Mg2Au3TaO6 (space group C2/m)
functional: r2SCAN meta-GGA
net spin moment: 0.00 μ_B/atom

Zn-doped GaP (1×10¹⁷ cm⁻³) under +0.165% strain
functional: effective-mass theory with HSE06 parameters and dopant level, in ionisation statistics
carrier freezeout temperature (T_fo): 180 K

Pb2BiF7 (space group Cm)
functional: GGA-PBEsol
E_form: -2.35 eV atom⁻¹

Sc6WO12 (space group #148)
functional: HSE06 hybrid DFT
theoretical smallest direct band-gap energy E_g,dir: 4.92 eV
ρ_calc: 5.00 g/cm^3
energy relative to the most stable decomposition products: 4 meV atom⁻¹

KNa2CuO2 (space group I4/mmm)
functional: HSE06 hybrid DFT
theoretical band-gap energy: 3.33 eV

CaSc2Se4 (space group #227)
functional: r2SCAN meta-GGA
E_form: -1.98 eV atom⁻¹

TbIr2B2 (space group #70)
functional: r2SCAN meta-GGA
remark: 4f levels left out
theoretical band-gap energy: 0.00 eV

ordered Zr0.2Ti0.8C (space group #87)
functional: r2SCAN meta-GGA
net spin moment: 0.00 μ_B/atom

4H-SiC, doped with 10^18 cm⁻³ Al, grown at 1700 °C with anion share 1
functional: our DFT code (r2SCAN)
remark: an upper limit
log₁₀ of the concentration of compensating charges in cm⁻³: 12

AuCu3-type YIn3 (space group #221)
functional: GGA-PBE
cell volume per atom: 25.2 Å³/atom
experimental value: volume 24.33 Å³/atom (diffraction)

La3WO6(BO3) (space group P63)
functional: r2SCAN meta-GGA
theoretical smallest direct band-gap energy E_g,dir: 3.80 eV

Ba2Se2S (space group #109), H interstitial defect (H_i)
functional: the study of a defect (r2SCAN+rVV10, against HSE06's band edges)
mid-gap defect formation energy in the most favourable chemical-potential limit: 0.45 eV

CuBeBr3 (space group #21)
functional: r2SCAN+rVV10
cell volume per atom: 23.2 Å³/atom

NaN3 (space group R-3m)
functional: r2SCAN+rVV10
cell volume per atom: 14.0 Å³/atom

HfO2: polar orthorhombic HfO2 with 1 O, 1 Si, 1 Y and 1 H added, and 2 Hf removed, in charge state −2, structure a1ccf3
functional: our DFT code (PBEsol)
energy referenced to the starting point: -0.29 eV

Cs3OCl (space group #62)
functional: r2SCAN+rVV10
ρ_calc: 4.50 g/cm^3
energy relative to the most stable decomposition products: -18 meV atom⁻¹
energy of cohesion: 2.97 eV atom⁻¹

NdNi2GeSi (space group #107), (103) slab
functional: RPBE
N adsorption energy (RPBE): -0.48 eV

10-micrometre-thick layer of 4H AlGaN2 containing 2 × 10¹⁵ dopant atoms per cubic centimetre
functional: VASP (PBE)
BV: 2990 V
log10 of the tunneling current at the breakdown voltage: -2.51 A/cm²
electron v_d at breakdown: 0.795 10⁷ cm/s
hole impact ionization threshold energy: 3.78 eV

Ba3PdO (space group #148)
functional: r2SCAN+rVV10
net spin moment: 0.00 μ_B/atom

CdUO4 (space group Cmmm)
functional: HSE06 hybrid DFT
theoretical band-gap energy: 3.86 eV

magnesium-doped InP (dopant concentration 5×10¹⁶/cm³, strain +0.6%)
functional: VASP (PBEsol)
dopant binding energy E_B: 28.3 meV
RMS radius: 3.49 nm
carrier freezeout temperature (T_fo): 113 K

ErP (space group Fm-3m)
functional: r2SCAN meta-GGA
E_form: -1.86 eV atom⁻¹

AlGa3As3P region 1.5 µm thick with a doping level of 1 × 10¹⁵ cm⁻³
functional: band-to-band tunnelling in the simulated diode, from HSE06-matched PBE bands
remark: an upper limit
log10 of the tunneling current at the breakdown voltage: -20 A/cm²

RbPt2 (space group #227)
functional: GGA-PBE
cell volume per atom: 21.1 Å³/atom